Task: estimate the GGA-PBE result for HfSi3O8 [R3m].
Answer: volume per atom 20 Å^3/atom

Q: What does GGA-PBE give for the manganese platinum telluride MnPtTe₂ [P3̄m1, no. 164] (uniaxial strain ε = +0.75% along [112̄0])?
A: The mean lateral strain ε_lat is -0.315 %.

Task: estimate the PET-MAD-S 1.6 (machine-learned potential) result for the scandium indium nitride Sc₃InN₄ [I4/mmm, no. 139] ((001) biaxial strain, ε = +1%).
Answer: E(ε) − E(0) 2.580 meV/atom and mean in-plane stress σ_∥ (positive = tensile) 3.506 GPa

In experiments on unstrained KF (Fm-3m), the volume is 19.11 Å³/atom (diffraction).
Task: estimate the MACE-MPA-0 (machine-learned potential) result for rock-salt KF ((001) biaxial strain, ε = +2.4%).
Answer: volume per atom 21 Å^3/atom

Task: estimate the GGA-PBE result for the lead ruthenium sulfide PbRuS₄ [Cmmm, no. 65].
Answer: volume per atom 23 Å^3/atom

Q: What does r2SCAN meta-GGA give for a 2D sheet of GeSe (+1% in-plane uniaxial strain perpendicular to the shortest lattice vector)?
A: The E_vac − E_VBM is 4.3 eV.

When Al2O3 (α, R-3c) is measured, the formation enthalpy is -1669.8 kJ/mol (298 K).
Task: estimate the GGA-PBEsol result for Al2O3 [R3m].
Answer: formation energy per atom -3.0 eV per atom

Q: What does GGA-PBE give for the Ta-Nb-Fe-In compound TaNbFe₄In₂ [R3̄m, no. 166] ((0001) biaxial strain, ε = +1.2%)?
A: The strain component in the direction normal to (0001) is -0.838 %.

Task: estimate the PBE+D3(BJ) result for the vanadium tin sulfide VSn₃S₈ [P2/m, no. 10].
Answer: shortest S–neighbor distance in the first coordination shell 2.363 Å and longest S bond length in the first coordination shell 2.597 Å

Task: estimate the MACE-MPA-0 (machine-learned potential) result for LiAg3O2 [R-3m] (remark: without LO-TO splitting).
Answer: highest phonon wavenumber at q = 0 (without LO–TO splitting) 752 cm-1

Task: estimate the LAK result for Mg3Sb2 [P-3m1] (-3% biaxial strain in the (10-10) plane) (remark: without LO-TO splitting).
Answer: highest phonon wavenumber at q = 0 (without LO–TO splitting) 258 cm-1

Q: What does LAK give for a sheet of InSbSeTe2 (+0.5% biaxial strain in its plane) (remark: doubtful)?
A: The electron affinity χ is 4.7 eV.

Task: estimate the DFT-LDA result for the hafnium zirconium oxide Hf₃ZrO₈ [Pmm2, no. 25] (uniaxial strain ε = -0.5% along [001]).
Answer: volume per atom 11 Å^3/atom

As measured, unstrained AlN (zincblende, F-43m) has a band gap of 5.4 eV (indirect).
Task: estimate the PBE0 result for the aluminum nitride AlN [F4̄3m, no. 216] ((111)-plane biaxial strain: +2%, cell clamped out of plane).
Answer: theoretical band gap E_g 5.1 eV

Q: What does GGA-PBE give for LuScSi₂O₇ [C2, no. 5] (remark: doubtful: it includes the strain energy of another functional's geometry)?
A: The formation energy per atom is -3.2 eV per atom.

Q: What does PBE+U give for the Eu-Ru-Au compound Eu₁₀RuAu₃ [P6₃/mmc, no. 194]?
A: The highest spin magnetic moment among all atomic sites is 6.850 μ_B.